Simulation summary

crystal & symmetry & system & method & remark & result & expt. \\
\hline
ordered IrNiGe$_{1.5}$Si$_{0.5}$ & Pm, monoclinic & +1.5% (010) biaxial strain & r2SCAN & - & a 5.324 angstrom; lattice constant b 3.505 angstrom; c-axis lattice parameter 6.236 angstrom; calculated density 10.67 g cm⁻³; mean nearest-neighbour distance 2.405 angstrom; min. Si–1NN distance 2.384 angstrom & - \\
In$_2$Se & C2/m, monoclinic & -2.4% (100) biaxial strain & PBEsol & - & a 12.09 angstrom; lattice constant b 4.243 angstrom; c-axis lattice parameter 7.770 angstrom; calculated density 6.542 g cm⁻³; mean nearest-neighbour distance 2.808 angstrom; min. Se–1NN distance 2.767 angstrom & unstrained In2Se (phase not stated): density = 6.17 g/cm³ \\
triclinic CuWO$_4$ & - & - & r2SCAN & - & a 4.691 angstrom; lattice constant b 4.897 angstrom; c-axis lattice parameter 5.875 angstrom; calculated density 7.743 g cm⁻³; mean nearest-neighbour distance 1.854 angstrom; min. Cu–1NN distance 1.916 angstrom & a = 4.709, b = 5.845, c = 4.884 Å (triclinic cuproscheelite, powder x-ray diffraction, on the paper's own axes), density = 7.5 g/cm³ (298 K) \\
CdAl4Sb4Se & R3m & - & HSE06 & - & a 4.361 angstrom; c-axis lattice parameter 53.33 angstrom; calculated density 4.461 g cm⁻³; mean nearest-neighbour distance 2.621 angstrom; min. Al–1NN distance 2.412 angstrom; maximum distance from Al to its first-shell neighbors 2.680 angstrom & - \\
Cu$_2$CoAl$_4$ & P4/mmm, tetragonal & - & r2SCAN & - & a 4.063 angstrom; c-axis lattice parameter 5.757 angstrom; calculated density 5.135 g cm⁻³; mean nearest-neighbour distance 2.483 angstrom & - \\
TaNbAu6Zn4 & P4/mmm & - & r2SCAN & - & a 2.960 angstrom; c-axis lattice parameter 44.55 angstrom; calculated density 14.62 g cm⁻³; mean nearest-neighbour distance 2.775 angstrom; min. Au–1NN distance 2.749 angstrom; maximum distance from Au to its first-shell neighbors 2.960 angstrom & - \\
FeRhPt & I4mm & - & PBEsol & not the ground state & a 2.688 angstrom; c-axis lattice parameter 11.06 angstrom; calculated density 14.70 g cm⁻³; mean nearest-neighbour distance 2.580 angstrom; min. Pt–1NN distance 2.625 angstrom; maximum distance from Pt to its first-shell neighbors 2.767 angstrom & - \\
ScNi$_4$Cu & F$\bar{4}$3m, cubic & - & PBEsol & - & a 6.621 angstrom; calculated density 7.855 g cm⁻³; mean nearest-neighbour distance 2.468 angstrom & - \\
IrRh$_5$Al$_8$ & P2/m, monoclinic & - & r2SCAN & - & a 7.150 angstrom; lattice constant b 4.192 angstrom; c-axis lattice parameter 7.265 angstrom; calculated density 7.479 g cm⁻³; mean nearest-neighbour distance 2.512 angstrom; angle β between the conventional lattice vectors a and c 109.8 ° & - \\
MgMnRu$_4$Ga$_2$ & P4/mmm, tetragonal & at 2.5 GPa & PBEsol & - & a 4.200 angstrom; c-axis lattice parameter 6.012 angstrom; calculated density 9.757 g cm⁻³; mean nearest-neighbour distance 2.565 angstrom; min. Mg–1NN distance 2.618 angstrom; maximum distance from Mg to its first-shell neighbors 2.618 angstrom & - \\
Hg$_5$SnSe$_4$Te$_2$ & Pmm2, orthorhombic & - & r2SCAN & - & a 3.739 angstrom; lattice constant b 12.23 angstrom; c-axis lattice parameter 6.976 angstrom; calculated density 8.808 g cm⁻³; mean nearest-neighbour distance 2.889 angstrom & - \\
Hf$_3$S$_4$SeTe & P3m1, trigonal & +1.6% (0001) biaxial strain & r2SCAN+D3(BJ) & - & a 3.741 angstrom; c-axis lattice parameter 18.17 angstrom; calculated density 6.561 g cm⁻³; mean nearest-neighbour distance 2.612 angstrom; min. Te–1NN distance 2.862 angstrom; maximum distance from Te to its first-shell neighbors 2.862 angstrom & - \\